DFT (r2SCAN) predicts that tetragonal SmSnO (P4/nmm) (fixed LuSnO cell) has a net spin moment of 1.71 μB/atom.
DFT (PBEsol) predicts that orthorhombic Y2Ir2Co (Immm) (P = 5 GPa) has a net spin moment of 0.20 μB/atom.
OFR2 predicts that tetragonal Fe2Pd3Au (P4/mmm) ((100)-layered antiferromagnetic order) has a net spin moment of 0.00 μB/atom.
mBEEF predicts that orthorhombic VClBr3 (Pmn2_1) (P = 2 GPa) has a net spin moment of 0.20 μB/atom.
rMS-RPBEl predicts that MnRuRhGe (F-43m) (-3% biaxial strain in the (001) plane) has a net spin moment of 1.01 μB/atom.
In experiments on Fe2AlB2 (orthorhombic Fe2AlB2 type, Cmmm), the saturation moment per atom is 0.5 μB (powder, SQUID magnetometry). DFT-LDA predicts that Fe2AlB2 MAB phase (spiral magnetic structure, 120° turn angle) has a net spin moment of 0.00 μB/atom.
DFT (r2SCAN) gives tetragonal Mn2Ir2Co2GaSi (P-4m2) (+0.75% isotropic strain within the (001) plane) a net spin moment of 1.14 μB/atom.
DFT (PBEsol) gives monoclinic MnSO4 (C2/c) (remark: not the ground state) a net spin moment of 0.83 μB/atom.
DFT (r2SCAN) gives TiCo5 (Cm) (remark: doubtful: a reported test of magnetic order or of stability may not show what is said of it) a net spin moment of 1.07 μB/atom.
DFT-LDA gives rhombohedral Mg2MoInO6 (R3) ((0001)-plane biaxial strain: +2%, cell clamped out of plane) a net spin moment of 0.10 μB/atom.
DFT (PBEsol) predicts that orthorhombic MnFePtNi (Pmmm) (P = 4.5 GPa) has a net spin moment of 0.00 μB/atom.
DFT (r2SCAN) gives tetragonal Mn4CoPtNi4 (P4/m) (+3% isotropic strain within the (001) plane) (remark: not the ground state) a net spin moment of 1.98 μB/atom.
PBEsol+U predicts that TaV2MoO6 (R3) (-0.8% biaxial strain in the (0001) plane) (remark: doubtful: the cells may differ in a second way, such as a distortion that only some of them made, so their differences needn't come from the stated change) has a net spin moment of 0.50 μB/atom.
DFT (PBEsol) predicts that orthorhombic CrHfCN (Imma) (remark: doubtful: it relaxed to a cell whose proportions differ from the given one's by over 8%) has a net spin moment of 0.49 μB/atom.
DFT (r2SCAN) gives tetragonal Fe2WCSn (P4/mmm) a net spin moment of 0.79 μB/atom.
DFT (PBEsol) predicts that monoclinic Ir2CoZn (C2/m) (spiral magnetic structure, 120° turn angle) has a net spin moment of 0.00 μB/atom.
DFT (PBEsol) predicts that a 2D sheet of CoCrS2Br2 has a net spin moment of 0.50 μB/atom.
SOGGA predicts that tetragonal BaLa2MnS5 (I4/mcm) ((101)-layered antiferromagnetic order) has a net spin moment of 0.00 μB/atom.
MGGAC predicts that tetragonal MnFeNi4Ga2 (P4/mmm) has a net spin moment of 1.12 μB/atom.
DFT (PBEsol) gives tetragonal Fe2Ni9Cu (P4/mmm) a net spin moment of 0.92 μB/atom.
vdW-DF-C09 gives rhombohedral FeNiTi2O6 (R3) a net spin moment of 0.60 μB/atom.
MS2 predicts that Mn2N (Pnnm) has a net spin moment of 1.56 μB/atom.
DFT (r2SCAN) predicts that orthorhombic CuZn4O5 (Immm) has a net spin moment of 0.10 μB/atom.
DFT (r2SCAN) predicts that Sc3CoRh2Pt6 (C2/m) (-2.4% biaxial strain in the (001) plane) has a net spin moment of 0.22 μB/atom.
DFT (PBEsol) gives orthorhombic VPtGa (Cmcm) (uniaxially strained by -4.5% along [010], zero transverse strain) a net spin moment of 0.00 μB/atom.
rSCAN predicts that hexagonal FeNiAs (P-62m) has a net spin moment of 0.92 μB/atom.
DFT (r2SCAN) predicts that Mo8Co (I4/mmm) has a net spin moment of 0.30 μB/atom.
DFT-LDA predicts that L12 Fe3Ga (uniaxially strained by +2% along [110], zero transverse strain) has a net spin moment of 1.72 μB/atom.
AM05 predicts that tetragonal NpRh2Ge2 (I4/mmm) (+1.5% isotropic strain within the (110) plane) has a net spin moment of 0.83 μB/atom.
Experimentally, MnCo2Al (Fm-3m) has a saturation moment per atom of 1.01 μB (L2_1 Heusler). PBEsol+SOC predicts that L21 MnCo2Al has a net spin moment of 1.00 μB/atom.
r2SCAN+rVV10 predicts that trigonal ZnNi2Br6 (P-31m) has a net spin moment of 0.44 μB/atom.
DFT (PBEsol) predicts that monoclinic GdNbO4 ((001)-plane biaxial strain: +3%, cell clamped out of plane) has a net spin moment of 1.17 μB/atom.